Simulation summary

hexagonal HgZn₂Te₃ in P6₃mc
functional: PBEsol
isotropic shear modulus μ (Hill approximation): 19.14 GPa
E_Hill: 50.48 GPa
elastic modulus C11: 71.67 GPa
elastic modulus C12: 34.97 GPa
elastic modulus C13: 28.08 GPa

hexagonal EuAgBi in P6₃/mmc
functional: PBEsol
net magnetic moment μ: 2.32 Bohr magnetons per atom

PbZnSnSe4 in I-4
functional: PBEsol
calculated lowest direct band-gap energy E_dir: 1.162 eV

monoclinic SnSi₅C₆ in Pm, (001)-plane biaxial strain: +1.5%, cell clamped out of plane
functional: PBEsol
mean distance to the closest neighbouring atom: 1.910 Å
minimum first-shell coordination distance d_min of C: 1.852 Å
maximum first-shell C–neighbour separation r_max: 2.145 Å

fluorite-type silicon(IV) oxide
functional: BKS (force field)
energy relative to the C2 phase: 586.0 meV/atom

rhombohedral ordered InP₀.₅As₀.₅ in R3m, biaxial ε_∥ = +1.2%, (0001) plane
functional: PET-OMAD-S (machine-learned potential)
volume: 27.3 Å³/atom

delta-AuSn, under uniaxial strain of +1% in the [11̄00] direction
functional: PBE
volume: 23.9 Å³/atom
observed: unstrained AuSn (P63/mmc): volume = 22.35 Å³/atom (diffraction)

hexagonal yttrium orthoscandate (YScO₃) in P6₃/mmc, biaxial ε_∥ = -1.5%, (0001) plane
functional: PET-OMat-S+D3(BJ) (machine-learned potential)
volume: 13.3 Å³/atom

Ti4Ir5Ni in P4/mmm
functional: LDA
remark: doubtful
average DOS within approximately ±0.2 eV of the Fermi level: 0.859 states/eV per atom
maximum spin magnetic moment on a single atom: 0.002 Bohr magnetons

monoclinic ordered Sn₀.₅Ge₀.₅Te in Cm, biaxial ε_∥ = -0.5%, (100) plane
functional: LDA
remark: doubtful
minimum first-shell coordination distance d_min of Te: 2.826 Å
maximum first-shell Te–neighbour separation r_max: 3.228 Å

cubic Be₁₅Zr₆Ni₈ in Fm3̄m
functional: PBE
ΔH_f: -0.39 eV per atom

rhombohedral lanthanum gallium oxide, (0001)-plane biaxial strain: +1.5%, cell clamped out of plane
functional: PBEsol
mean distance to the closest neighbouring atom: 2.082 Å
minimum first-shell coordination distance d_min of La: 2.413 Å
maximum first-shell La–neighbour separation r_max: 2.413 Å

Co in Fm-3m
functional: revTPSS
net magnetic moment μ: 1.70 Bohr magnetons per atom
observed: saturation moment per atom = 1.7 μB (fcc, approximate value)

cubic Ba₈FeRh₄ in Pm3̄m
functional: PBE
net magnetic moment μ: 0.00 Bohr magnetons per atom

Y2InGaSe6 in P-6m2, at 16 GPa
functional: PBEsol
volume: 22.6 Å³/atom

sylvite (muriate of potash)
functional: PBE
static ε_r: 5.6
observed: static permittivity = 4.68 (NaCl structure)

B2 MgLa in Pm3̄m, (001)-plane biaxial strain: -3%, cell clamped out of plane
functional: PBE
average DOS within approximately ±0.2 eV of the Fermi level: 0.997 states/eV per atom
average Fermi velocity: 3.806 10⁵ m/s
mean biaxial stress (tension positive): -2.570 GPa

tetragonal K₃TaNb₂O₉ in P4/mmm, [001]–[110] shear strain: +2.25%
functional: SevenNet-0 (machine-learned potential)
strain energy: -1.281 meV/atom
shear stress: 1.824 GPa

LiCu2F5 in Cmcm
functional: PBEsol
maximum first-shell F–neighbour separation r_max: 2.118 Å

In2GaP3 in P3m1, +0.75% uniaxial strain along [0001]
functional: GFN1-xTB (tight binding)
strain energy: 0.449 meV/atom
uniaxial stress (tension positive): 0.777 GPa

monoclinic ordered Nb₀.₂₅Ta₀.₇₅P in Pm, ε = +2.4% along [100], all other strain components zero
functional: LDA
average DOS within approximately ±0.2 eV of the Fermi level: 0.431 states/eV per atom

trigonal ordered InTe₀.₅Se₀.₂₅S₀.₂₅ in P3m1, biaxial ε_∥ = -3%, (0001) plane
functional: PET-OMat-S+D3(BJ) (machine-learned potential)
remark: without LO-TO splitting
highest phonon wavenumber at q = 0 (without LO–TO splitting): 253 1/cm

LiBaP in P-6m2
functional: PBE+D3
calculated band gap: 0.76 eV

rhombohedral NbW in R3̄m, pressurized to 12 GPa
functional: PET-MAD-S 1.6 (machine-learned potential)
enthalpy difference with respect to the Cmmm structure: 541.2 meV/atom